Computed values

At the r2SCAN level, Y2CdS4 thiospinel (under an applied pressure of 1 GPa) shows a volume per atom of 25.1 Å^3/atom.
At the PBEsol+U level, IrMoO4 (Cmmm) (at 20 GPa) (remark: not the ground state) shows a calculated bandgap of 0.00 eV.
According to GFN1-xTB (tight binding), W4SeS7 (Cm) ((100) biaxial strain, ε = -2.4%) has a calculated min. direct gap of 1.749 eV.
At the PBEsol level, ZrSnSe4 (Cmmm) shows a volume per atom of 26.6 Å^3/atom.
At the PBEsol level, PtNiGeSi (Pm) (under an applied pressure of 2.5 GPa) shows a volume per atom of 13.8 Å^3/atom.
At the MACE-MPA-0 (machine-learned potential) level, GeBi2S2Te2 (I-4m2) (under an applied pressure of 8 GPa) shows a volume per atom of 26.7 Å^3/atom.
At the PBEsol level, BaCaNI (Pmm2) shows a volume per atom of 32.5 Å^3/atom.
At the PBEsol level, Al3As2Sb (P3m1) ((11-20) biaxial strain, ε = -3%) shows a volume per atom of 24.2 Å^3/atom.
At the PBE level, HfSSe (C2/m) (remark: doubtful: it includes the strain energy of another functional's geometry) shows a formation energy from the elements of -1.52 eV per atom.
According to r2SCAN, CuMnO2 (P-1) has a harmonic mean of the directional hole effective masses of 2.051 mₑ and a largest atomic spin magnetic moment of 3.699 μB. Experimentally, it has an ordered moment of 3.03 μB (triclinic low-temperature crednerite (C-1 setting), for Mn, 4 K, neutron powder diffraction).
According to PBEsol, ScGaN2 (P3m1) has a volume per atom of 12.7 Å^3/atom.
At the r2SCAN level, Cd3SeTe2 (P-3m1) (under an applied pressure of 1 GPa) shows a calculated bandgap of 0.00 eV.
At the PBEsol level, PbZrO3 (Amm2) shows a formation energy from the elements of -2.57 eV per atom.
At the LDA level, CuInI4 (P-3m1) ((0001) biaxial strain, ε = +2.4%) shows a near-Fermi-level density of states (DOS, window half-width ≈ 0.4 eV) of 0.784 states/eV per atom, an E_strained − E_unstrained of 5.734 meV/atom and a direction-averaged in-plane stress σip (positive for tension) of 1.207 GPa.
According to HSE06@PBE, In2GaAlN4 (Cm) (+2% biaxial strain in the (001) plane) has a calculated min. direct gap of 1.643 eV.
At the PBE level, YScTi2O6 (P21/c) (remark: doubtful: it includes the strain energy of another functional's geometry) shows a formation energy from the elements of -3.03 eV per atom.
According to PBEsol, Zn3Sb2 (Pn-3m) (under an applied pressure of 3 GPa) has a calculated bandgap of 0.00 eV.
According to r2SCAN, CdP2 (I4_122) has a calculated bandgap of 0.98 eV. In experiments on CdP2 (phase not stated), the band gap is 2.02 eV.
At the PBEsol level, perovskite EuTiO3 (Pm-3m) ((001) biaxial strain, ε = +1.5%) (remark: doubtful) shows a near-Fermi-level density of states (DOS, window half-width ≈ 0.2 eV) of 0.769 states/eV per atom and a spin polarization P close to the Fermi level of 74.02 %.
At the PW91 level, CrNbN2 (P4/mmm) shows a near-Fermi-level density of states (DOS, window half-width ≈ 0.2 eV) of 0.443 states/eV per atom, a mean Fermi speed of 6.088 10⁵ m/s, a spin polarization P close to the Fermi level of 4.97 % and a largest atomic spin magnetic moment of 2.648 μB.
At the r2SCAN level, GeSi3O8 (P3) (under biaxial strain of -1.5% in the (0001) plane, other dimensions fixed) shows a harmonic mean of the directional hole effective masses of 1.905 mₑ, an E_strained − E_unstrained of 2.288 meV/atom and a direction-averaged in-plane stress σip (positive for tension) of -1.158 GPa.
According to PBE+U, TiGeO4 (Cmmm) has a calculated min. direct gap of 1.248 eV.
According to MACE-MPA-0 (machine-learned potential), La3LuO4Cl4 (I4mm) has a volume per atom of 19.1 Å^3/atom.
According to r2SCAN, a sheet of NbWS2Te2 (-1% biaxial strain in its plane) (remark: doubtful) has a work function of 4.87 eV.
At the r2SCAN level, Si3GeSn2 (Imm2) ((001) biaxial strain, ε = -1%) shows a distance from tin to the furthest atom in its first coordination sphere of 2.742 angstrom and an ε⊥ (normal to the (001) plane) of 0.816 %.
According to r2SCAN, GaPO4 (I-4) has a formation energy from the elements of -2.31 eV per atom. In experiments on GaPO4 (trigonal, P3121), the formation enthalpy is -1413 kJ/mol.
At the LDA level, Ti2SiGe (Pmmm) (remark: without LO-TO splitting) shows a highest optical phonon frequency at Γ of 375 cm-1.
At the PBE level, Ag2Se (I4/mmm) ((001) biaxial strain, ε = +0.5%) (remark: without LO-TO splitting) shows a highest optical phonon frequency at Γ of 71 cm-1.
At the LDA level, ZrHfO4 (P-4m2) (at 3 GPa) shows an electron effective mass of 0.81 mₑ.
At the PBE+D3(BJ) level, W3TaS6Se2 (Imm2) shows a volume per atom of 18.3 Å^3/atom.
At the MACE-MPA-0 (machine-learned potential) level, Mg2CdZn2Se5 (Imm2) shows a frequency of the lowest Γ-point optical mode (negative values denote imaginary frequencies) of 38.70 cm-1.
According to RPBE, BaCaTi2O6 (Pm) has an electron effective mass of 0.66 mₑ.